Simulation summary

DFT-r2SCAN predicts that CuReO4 (I-4, No. 82) has an electronic permittivity by r2SCAN of 5.22.
DFT-r2SCAN gives the (013) LaPtGe2 surface (Immm, No. 71) a surface energy of 1.15 J/m2.
Our DFT code (r2SCAN) gives GaAs containing 10^19.91 Be atoms/cm³, grown at 520 °C and anion richness 0.6 (0 = anion-poor, 1 = anion-rich) a log10 of the holes per cm³ of 19.91, an acceptor level of 0.0202 eV, a log10 of the compensating charge per cm³ of 12.54 and a supersaturation of -0.201 eV.
r2SCAN+rVV10 gives Cs2AgInCl6 double perovskite (Fm-3m, No. 225) a volume of 28.3 Å³/atom. Experiment gives it a volume of 28.68 Å³/atom (213 K, diffraction).
DFT-r2SCAN predicts that the (130) surface of LiPdZn (Cmmm) has a surface energy of 1.03 J/m2.
DFT-PBE gives Rb3BaAu2Sn2 (R-3m, No. 166) (spin-unpolarized) a formation energy of -0.37 eV/atom.
DFT-r2SCAN predicts that Pr2O2Te (I4/mmm, No. 139) has a density of 6.71 g/cm³ and an energy above competing phases of -186 meV/atom.
VASP (PBEsol with hybrid band edges) predicts that Ge:Ga ([Ga] = 10^20.47 cm⁻³) grown at 900 °C has a log10 of the holes per cm³ of 20.47 and a log10 of the solubility per cm³ of 20.67.
DFT-r2SCAN gives ThNb2Si2C (P4/mmm, No. 123) a formation energy of -0.67 eV/atom.
DFT-r2SCAN predicts that Na3AsS4 (P-42_1c, No. 114) has a formation energy of -0.93 eV/atom.
r2SCAN+rVV10 gives Cs3As2Cl9 (P-3m1) a density of 3.49 g/cm³, an energy above competing phases of -53 meV/atom and a cohesive energy of 3.05 eV/atom.
DFT-r2SCAN predicts that MoIrPd2 (P2/m, No. 10) has a net magnetic moment of 0.00 μB/atom.
DFT-r2SCAN gives LiCr4Ga8 (I4/mmm, No. 139) a density of 6.15 g/cm³, an energy above competing phases of 37 meV/atom, a cohesive energy of 3.07 eV/atom and a states at Fermi level of 0.36 per eV per atom.
r2SCAN+rVV10 predicts that KHf3Sb2 (P4/mmm) has a density of 8.76 g/cm³, a cohesive energy of 4.96 eV/atom and a states at Fermi level of 0.51 per eV per atom.
HSE (33% exact exchange) defect energies in mass action gives GaSb containing 10^20.53 Zn atoms/cm³, grown at 700 °C and anion richness 0.8 (0 = anion-poor, 1 = anion-rich) (remark: in holes, at the solubility limit) a log10 of the doping limit per cm³ of 20.53.
DD-r2SCANH with spin-orbit coupling gives NaLuO2 (C2/c) a calculated band gap of 7.06 eV.
r2SCAN+rVV10 predicts that BaLa5In2 (P4/mmm) has a largest atomic moment of 0.19 μB, a magnetisation of 0.03 T, a size of the spin polarisation at Fermi level of 1 % and a lead of parallel spins over the best other order of 7 meV per magnetic atom.
DFT-PBE predicts that the (110) surface of Rh (Fm-3m) has a surface energy of 2.43 J/m2.
VASP (PBE+U) gives MnO on ZnO-covered Mo(100) a work function of 2.79 eV, an ordering energy of 12.0 meV, a film's stress of -0.724 N/m and a work of separation of 3.03 J/m².
r2SCAN+rVV10 gives GeRuSe (Pbca, No. 61) a volume of 17.4 Å³/atom.
DFT-r2SCAN gives La2IrSi3 (P6/mmm) a formation energy of -0.99 eV/atom.
DFT-r2SCAN gives Be4Al5B11O28 (P1, No. 1) a formation energy of -2.84 eV/atom.
HSE (33% exact exchange) defect energies in mass action predicts that GaP, doped with 10^15.6 cm⁻³ Mg, grown at 800 °C with anion share 0.5 and 10^−1 bar of hydrogen, annealed at 475 °C has a log10 of the holes per cm³ of 15.60.
RPBE gives the (310) Mo2ReSi6 surface (Immm, No. 71) an adsorption energy of C by RPBE of 1.71 eV, an adsorption energy of O by RPBE of -0.67 eV and an adsorption energy of C less that of O by RPBE of 2.38 eV.